Simulation summary

YGa2 in P6/mmm | BLYP | atomic volume: 22 A^3/atom [observed: volume 21.05 Å³/atom (diffraction)]
1T-platinum disulphide in #164, under 4.5 GPa pressure | PET-OMat-S+D3(BJ) (machine-learned potential) | atomic volume: 16 A^3/atom [observed: PtS2 (P-3m1) at ambient pressure: volume 18.26 Å³/atom (diffraction)]
Sn2SSeTe2 in No. 156, -2% equibiaxial strain in (0001) | rVV10 | atomic volume: 28 A^3/atom
WHf$_2$C$_3$ in #164 | GGA-PBEsol | atomic volume: 11 A^3/atom
Zn$_2$Cd$_2$S$_3$Te in #160, biaxial ε$_∥$ = -3%, (0001) plane | Stillinger-Weber (force field) | atomic volume: 23 A^3/atom
Cd$_5$PbSe$_6$ in #12 | r2SCAN+rVV10 | atomic volume: 24 A^3/atom
GaLiNiBa in #160 | PET-OMat-S (machine-learned potential) | atomic volume: 23 A^3/atom
Rh$_4$Ru$_2$Sc$_3$Zr$_3$ in #139 | MACE-MPA-0 (machine-learned potential) | atomic volume: 17 A^3/atom
Ti4TaPd3 in P4/mmm | r2SCAN+SOC | atomic volume: 16 A^3/atom
Y6Co4NiPd in I4/mmm, -1.2% uniaxial strain along [100] | HISS | atomic volume: 21 A^3/atom
Zn$_2$MgSe$_3$ in #186 | r²SCAN | atomic volume: 24 A^3/atom
InTiZr$_4$ in #123 | LDA | atomic volume: 20 A^3/atom
GaAlMn$_2$LaC in #99 | GGA-PBEsol | atomic volume: 15 A^3/atom
Cu$_2$IrMg$_6$ in #164 | PET-OMAD-S (machine-learned potential) | atomic volume: 17 A^3/atom
Ga$_5$P$_2$As$_2$Sb in #160, under 1.5 GPa pressure | r²SCAN | atomic volume: 22 A^3/atom
PdAu$_4$La in #216 | LDA | atomic volume: 19 A^3/atom